Simulation summary

Crystal  Space group  System  Theory  Remark  Valence band maximum below the vacuum level [eV]  lab value
wurtzite CdTe  P63mc  (11-20) surface, 9.2 Å film  HSE03  -  5.78  CdTe (F-43m): ionisation energy 5.7 eV
rutile TiO2  P42/mnm  (001) surface, 7.4 Å film  r²SCAN  -  5.94  ionisation energy 7.36 eV (single crystal, (001) face, photoelectron spectroscopy)
In3PAs2  P3m1  (11-20) surface, 8.6 Å film  LDA  -  5.20  -
Bi3Sb3Se4Te5  -  neutral Se-on-Te antisite (site 5 of 5) in a sheet, 30-atom cell  LDA  doubtful  5.40  -
Ga2AsSb  P3m1, trigonal  (11-20) face, thickness t = 6.3 Å  r²SCAN+D3(BJ)-ATM  -  5.24  -
AlGa2As2Sb  I-4m2, tetragonal  (1 0 0) face, thickness t = 6.3 Å  GGA-PBE  -  4.80  -
GeSiO4  Cmmm, orthorhombic  (1 0 0) face, thickness t = 6.1 Å  TPSS  -  8.25  -
AlB2N3  I-4m2, tetragonal  (1 0 0) face, thickness t = 4.1 Å  PW91  -  5.26  -
L12 Cu3Al  Pm-3m, cubic  (1 1 1) face, thickness t = 4.3 Å  GGA-PBE  -  4.70  -
BiTlS2  R-3m, rhombohedral  (11-20) face, thickness t = 4.2 Å  GGA-PBE  -  4.98  -
α-PbO  P4/nmm  sheet, 3 layers  LDA  -  4.51  -
monoclinic NaOH  P21/m  (010) surface, 5.1 Å film  GGA-PBE  -  4.07  -
zinc blende InSb  F-43m, cubic  (1 1 0) face, thickness t = 9.4 Å  GGA-PBE  -  4.57  ionisation energy 4.77 eV (single crystal, (110) face, 300 K, p-type, 5e14 cm-3, photoelectric emission)
3R-WS2  R3m, rhombohedral  atomically thin sheet, 3 monolayers  LDA+SOC  doubtful  5.32  WS2 (R3m): ionisation energy 5.74 eV (film, 1 layer)
alpha-MoO3  Pnma  sheet, 1 layer  vdW-DF-cx  -  8.29  MoO3 (Pnma): ionisation energy 9.5 eV
In3Al2P2As3  R3m  (11-20) surface, 6.2 Å film  HSE  -  5.69  -
CdI2-type HfS2  -  atomically thin sheet, 2 monolayers  r²SCAN+rVV10  -  6.66  -
PtHfS4  P2/m, monoclinic  atomically thin sheet, 1L  PBE+D3(BJ)  -  5.98  -
Ga2SeS  -  atomically thin sheet  r²SCAN  doubtful  5.74  -
CdMgSSe  P3m1, trigonal  (11-20) face, thickness t = 8.4 Å  SCAN  -  6.34  -
Cs2O  -  (11-20) surface slab, thickness: approx. 8 Å  PBE+D3(BJ)  -  2.02  -
SnSi2  Imm2, orthorhombic  (0 1 0) face, hydrogen-terminated film, 6.2 Å thick  HSE06@PBE  -  5.16  -
Hg5Se2Te3  R3m, rhombohedral  (11-20) face, thickness t = 9.2 Å  PBEsol+D3(BJ)  -  5.16  -
BiSb  R3m, rhombohedral  (11-20) face, thickness t = 4.4 Å  GGA-PBE  -  4.34  -